- GaNi2Pd (P4/mmm, tetragonal): rMS-RPBEl magnetic moment per atom 0.23 μ_B/atom
- Cs5AuO2Te (P4/mmm): DD-r²SCANH calculated minimum direct band gap 3.404 eV
- MgZnSi2P4 (I-4): r²SCAN+D3(BJ) hole effective mass (harmonic mean over directions) 0.332 m0
- BaSeBr (Immm, orthorhombic): PBE0 calculated minimum direct band gap 3.590 eV
- TlAsTe2 (R3m, rhombohedral): LAK calculated minimum direct band gap 0.674 eV
- ordered PbGe0.5Si0.5O4 (C2/m, monoclinic): DFT (r2SCAN) (remark: without LO-TO splitting) top zone-centre optical mode 763 1/cm
- GeSbSe3 (R-3, rhombohedral): DFT-LDA cell volume per atom 24.9 Å^3/atom
- ZnBeSe2 (I-42d): hybrid DFT (HSE06) calculated E_g 3.61 eV
- AlYO3 (Pnma, orthorhombic): r²SCAN+D3(BJ) lowest zone-center optical phonon frequency (negative if imaginary) 132.4 1/cm, average high-frequency dielectric constant 3.846, static refractive index n(0) averaged over directions 1.961 [experiment: electronic permittivity = 3.677 (orthorhombic distorted perovskite (Pbnm), single crystal, along a, 300 K, spectroscopic ellipsometry), refractive index = 1.95 (single crystal, at 370 nm, Ce-activated)]
- CoFe2 (P-3m1, trigonal), ε_biax = -1.5% in the (0001) plane: DFT (r2SCAN) lowest zone-center optical phonon frequency (negative if imaginary) 222.2 1/cm
- CmCo2 (Fd-3m), on the lattice of CmPt2: optPBE-vdW density of states within about 0.2 eV of the Fermi energy 1.554 states/eV per atom, spin polarisation near the Fermi level -72.68 %, highest spin moment of any atom 6.496 Bohr magnetons
- ZrMgBaSe4 (P4/nbm, tetragonal), ε_biax = +2.4% in the (001) plane: PET-OMat-S (machine-learned potential) ΔE vs. the undeformed cell 5.244 meV/atom, mean in-plane stress σ_∥ (positive = tensile) 1.011 GPa
- Ta2WV2 (R-3m, rhombohedral): OFR2 (remark: doubtful: it includes the strain energy of another functional's geometry) formation energy from the elements 0.02 eV/atom
- ordered Ba0.25Sr0.5Ca0.25Se (P2/m, monoclinic): DFT-LDA hole effective mass (harmonic mean over directions) 0.408 m0
- GaBiO3 (Pcca, orthorhombic), under uniaxial strain of +2.4% in the [001] direction: r²SCAN+D4 cell volume per atom 13.9 Å^3/atom
- Si5C3Ge2 (I-4m2, tetragonal): DFT (PBEsol) lattice parameter along the a axis 3.331 Å, unit cell dimension c 24.87 Å, D_calc 3.871 g/cm3, mean nearest-neighbour distance 2.045 Å, minimum distance from C to its nearest neighbors 1.939 Å, maximum distance from C to its first-shell neighbors 1.954 Å
- Zn2AuCaSi (I4mm, tetragonal), under uniaxial strain of -2.4% in the [100] direction: HISS density of states within about 0.2 eV of the Fermi energy 0.264 states/eV per atom, ΔE vs. the undeformed cell 4.054 meV/atom, uniaxial stress σ (positive in tension) -2.917 GPa
- Pt2Ni2CuRu3 (Fmmm), +2% biaxial strain in the (001) plane: PBEsol+DMFT calculated E_g 0.00 eV
- LuLaCdSiO6 (R3, rhombohedral), at the lattice parameters of MgLaLuSiO6: DFT (r2SCAN) mean nearest-neighbour distance 1.879 Å, mean distance d_avg of the 6 nearest atoms from the Cd site 2.154 Å
- ZnGa6La (P4/mmm, tetragonal): r²SCAN+SOC calculated E_g 0.00 eV
- Ni3MnS4 (P-43m, cubic), ε_biax = -2.25% in the (110) plane: DFT (r2SCAN) density of states within about 0.2 eV of the Fermi energy 0.540 states/eV per atom, ΔE vs. the undeformed cell 6.951 meV/atom, mean in-plane stress σ_∥ (positive = tensile) -2.970 GPa
- MgBa5 (P4/mmm, tetragonal): PET-OMat-S (machine-learned potential) cell volume per atom 57.5 Å^3/atom
- Hg3SeTe2 (Imm2, orthorhombic): DFT-LDA (remark: doubtful: it includes the strain energy of another functional's geometry) formation energy from the elements -0.16 eV/atom
- V2HfN (P4/nmm, tetragonal): DFT (PBEsol) cell volume per atom 12.5 Å^3/atom
- ordered Hg0.2Zn0.8Se0.4Te0.6 (R3m, rhombohedral), [11-20] axis strained by +2.4%, remaining dimensions unchanged: PET-OMat-S+D3(BJ) (machine-learned potential) ΔE vs. the undeformed cell 3.665 meV/atom, uniaxial stress σ (positive in tension) 1.742 GPa
- PdNiRh4La2B2 (I4/mmm, tetragonal), under uniaxial strain of -1.5% in the [001] direction: SCAN+rVV10 calculated E_g 0.00 eV
- HfBa2Se4 (I4/mmm, tetragonal): PBEsol+D3(BJ) cell volume per atom 29.1 Å^3/atom
- Ba2GeS4 (P21/m): DFT (PBEsol) cell volume per atom 26.7 Å^3/atom [experiment: Ba2GeS4 (Pnma): volume = 26.92 Å³/atom (diffraction)]
- Ca2LaTaO6 (C2/m): AM05 cell volume per atom 14.2 Å^3/atom
- Zn6SeSTe4 (I222): DFT (PBEsol) Debye temperature (elastic) 261.7 K
- Al2PdCuTa2 (C2/m, monoclinic): DFT (PBEsol) lowest zone-center optical phonon frequency (negative if imaginary) 87.73 1/cm
- SiGe7 (P3m1): DFT (r2SCAN) (remark: without LO-TO splitting) top zone-centre optical mode 401 1/cm